{"formula": "In5AlAs6", "sg": "P-1, #2", "case": "neutral Vac_In defect (site 1 of 3), 36 atoms/cell", "xc": "HISS", "DOS near EF (about ±0.4 eV) [states/eV per atom]": 0.270}
{"formula": "La2AuZnSi2", "sg": "P-6m2", "case": "Y substituting for La, 1 in 8", "xc": "r2SCAN", "DOS near EF (about ±0.4 eV) [states/eV per atom]": 0.595}
{"formula": "Zr2TaSiC4", "sg": "P3m1, #156", "case": "P_Si defect, sublattice concentration 1/4", "xc": "HSE12+SOC", "DOS near EF (about ±0.4 eV) [states/eV per atom]": 0.260}
{"formula": "TaIr3", "sg": "R-3m, #166", "case": "(0001) surface, 11.1-Å-thick slab", "xc": "PBEsol", "DOS near EF (about ±0.2 eV) [states/eV per atom]": 0.697}
{"formula": "Y5Ge3", "sg": "P63/mcm, #193", "case": "Mg_Ge defect, sublattice concentration 1/12", "xc": "MACE-MPA-0 (machine-learned potential)", "ΔE_sub [eV]": 2.70}
{"formula": "zircon ScVO4", "case": "Se_V defect, sublattice concentration 1/6", "xc": "PBEsol", "calculated widest band gap in the vicinity of the Fermi level [eV]": 2.130, "calculated electronic gap between occupied and empty levels [eV]": 0.000, "lab value": "undoped ScVO4 (I41/amd): optical gap 3.49 eV (77 K, lowest band of the luminescence excitation spectrum)"}
{"formula": "DyH2", "sg": "Fm-3m, #225", "case": "(110) surface, 3.7-Å-thick slab", "xc": "SevenNet-l3i5 (machine-learned potential)", "surface energy γ [J/m^2]": 0.83}
{"formula": "InGaBAs3", "sg": "P1, #1", "case": "neutral Vac_In defect (site 2 of 2), 24 atoms/cell", "xc": "r2SCAN+D3(BJ)", "calculated electronic gap between occupied and empty levels [eV]": 0.000}
{"formula": "Ta3Nb4Rh", "case": "(110)-oriented film, t ≈ 9 Å, outermost Nb atoms replaced with V", "xc": "HISS", "remark": "doubtful", "electron work function [eV]": 4.08}
{"formula": "Pb3Sn2S3TeSe", "sg": "Cm, #8", "xc": "WC", "remark": "doubtful: it includes the strain energy of another functional's geometry", "ΔE_mix vs. R3m Pb3Sn2S3Se2 and R3m Pb3Sn2S3Te2 [meV/atom]": 5.144}
{"formula": "HfTaN2", "sg": "P-3m1, #164", "xc": "LDA", "remark": "doubtful: it includes the strain energy of another functional's geometry", "E_form [eV per atom]": -1.50}
{"formula": "VNi2Ge", "sg": "P21/m, #11", "case": "(010) surface, 7.6-Å-thick slab", "xc": "HSE06", "calculated E_gap [eV]": 0.00}